DFT results

## Ag2NbAsO6 (space group R32)
RPBE results
remark: doubtful: it includes the strain energy of another functional's geometry
mixing enthalpy with respect to R3̄c AgAsO₃ and R3̄c AgNbO₃: 18.30 meV per atom

## KInP2S7 (space group C2), neutral S vacancy (site 4 of 4), 33-atom cell
r²SCAN results
calculated largest gap near EF: 2.378 eV
calculated HOMO-LUMO gap: 2.378 eV

## AgCrS₂ (space group R3m, rhombohedral)
rev-vdW-DF2 results
highest spin moment of any atom: 2.877 μ_B
observed: ordered moment = 2.66 μB (for Cr, at 1.5 K, by neutron diffraction, on a powder)

## (112̄0) HfVN₂ surface (space group P6̄m2, hexagonal), 4.5 Å thick layer
GGA-PBE results
workfunction: 3.54 eV

## TiGeO4 (space group I41md)
rigid-ion Morse (force field) results
average volume per atom: 9.9 A^3/atom

## α-cristobalite SiO2 (space group P43212), (100) surface, 7.5 Å film
non-SCC DFTB (tight binding) results
surface formation energy: 0.56 J m-2
observed: SiO2 (phase not stated): mean surface energy = 0.287 J/m²

## RuCuAl2 (space group P4/mmm), (110) surface, 4.3 Å film
GGA-PBEsol results
average nearest-neighbor distance ⟨dNN⟩: 2.542 angstrom
separation of the film's two opposite outermost atomic planes: 2.312 angstrom
shortest interatomic distance: 2.524 angstrom

## VZn₃ (space group Pm3̄m, cubic), Ga on the Zn site, 1-in-24 replacement
DFT-LDA results
N(E) within ~0.4 eV of EF: 0.444 states/eV per atom

## (112̄0) ordered Si₀.₅Ge₀.₂₅Sn₀.₂₅ surface (space group R3m, rhombohedral), 6.2 Å slab, dangling bonds saturated with H
PBE+D3(BJ) results
calculated Eg^dir: 1.499 eV

## (101̄1) CaZn₂As₂ surface (space group P3̄m1, trigonal), 6.4 Å thick layer
PW91 results
remark: doubtful: it includes the strain energy of another functional's geometry
surface formation energy: 0.79 J m-2

## (110) NbTe₄ surface (space group P4/mcc, tetragonal), 18.7 Å thick layer
GGA-PBE results
surface formation energy: 0.19 J m-2

## TiSiO₄ (space group F4̄3m, cubic)
PBEsol+U results
calculated largest gap near EF: 4.183 eV
calculated HOMO-LUMO gap: 4.183 eV

## (110) zinc blende BAs surface, 20.4 Å thick layer
PBEsol+D3(BJ) results
conduction band minimum below the vacuum level: 4.85 eV

## TiMoS₂Se₂ (space group P6̄m2, hexagonal), Br on the S site, 1-in-8 replacement
optB88-vdW results
N(E) within ~0.4 eV of EF: 0.381 states/eV per atom

## CdCl2-type CoCl₂, two-dimensional crystal, number of layers: 4
PBEsol0 results
net magnetic moment μ: 1.00 μB/atom

## Th₂AlH₄ (space group I4/mcm, tetragonal), neutral Al monovacancy, 42-atom supercell, elemental reference states
r²SCAN results
E_f: 1.65 eV

## berndtite (SnS₂) (space group P3̄m1, trigonal), two-dimensional crystal, 1L
r²SCAN results
ionisation energy: 7.09 eV
observed: SnS2 (P-3m1): ionisation energy = 6.54 eV

## (110) Heusler-type Mn₃Si surface, 8.0 Å thick layer
revPBE results
remark: doubtful
workfunction: 4.30 eV

## (100) SnPb₂Se₂Te surface (space group Immm, orthorhombic), 6.5 Å thick layer
GGA-PBEsol results
remark: doubtful
workfunction: 4.19 eV

## (010) PdNi₂ surface (space group Immm, orthorhombic), 8.8 Å thick layer
GGA-PBEsol results
N(E) within ~0.2 eV of EF: 1.679 states/eV per atom
spin polarization near EF: -77.07 %
highest spin moment of any atom: 0.820 μ_B

## (010) ordered Sn₀.₂Ge₀.₈Te surface (space group Cm, monoclinic), 8.4 Å thick layer
GGA-PBEsol results
surface formation energy: 0.33 J m-2

## ZrMo2N3 (space group Cmc21)
GGA-PBEsol results
N(E) within ~0.4 eV of EF: 0.303 states/eV per atom

## (112̄0) ordered ZnS₀.₅Te₀.₅ surface (space group P3m1, trigonal), 8.1 Å thick layer
GGA-PBEsol results
ionisation energy: 5.50 eV

## GaPO₄ (space group I4̄, tetragonal)
HSE06@PBE results
calculated Eg^dir: 6.993 eV
observed: GaPO4 (P3121): band gap = 7.1 eV

## (100) Hf₂Ag surface (space group I4/mmm, tetragonal), 4.8 Å thick layer
GGA-PBE results
surface formation energy: 1.81 J m-2

## (100) ThCr2Si2-type LaPd₂As₂ surface, 6.4 Å thick layer
GGA-PBE results
workfunction: 3.73 eV

## (111) c-Si surface, 12.6 Å slab, dangling bonds saturated with H
r²SCAN results
conduction band minimum below the vacuum level: 3.70 eV

## ordered Al₁.₅Ga₀.₅O₃ (space group R3, rhombohedral), Pb on the Al site (site 2 of 3), 1-in-12 replacement
r²SCAN results
calculated largest gap near EF: 2.094 eV
calculated HOMO-LUMO gap: 0.379 eV
observed: Al1.5Ga0.5O3 (alloy, R-3c): band gap = 7.88 eV (film, XPS energy-loss onset)

## TaMoN2 (space group P-3m1), (10-10) surface, 5.0 Å film
optB88-vdW results
remark: doubtful
N(E) within ~0.2 eV of EF: 0.375 states/eV per atom

## SrZn2Ag (space group P4/mmm), (110) surface, 7.3 Å film
PBE+D3 results
remark: doubtful: it includes the strain energy of another functional's geometry
surface formation energy: 0.81 J m-2

## L10 NiFe (space group P4/mmm)
vdW-DF2 results
net magnetic moment μ: 1.63 μB/atom
observed: Fe0.5Ni0.5 (alloy, Fm-3m): saturation moment per atom = 1.69 μB (experimental value quoted from Swartzendruber et al.)

## C₄Si (space group R3̄m, rhombohedral), neutral C monovacancy (site 4 of 4), 70-site supercell
GGA-PBEsol results
remark: doubtful: the moment doesn't fit the electron count, so bands are partly filled on this k-mesh
cell spin magnetic moment: 2.444 μ_B
highest spin moment of any atom: 0.248 μ_B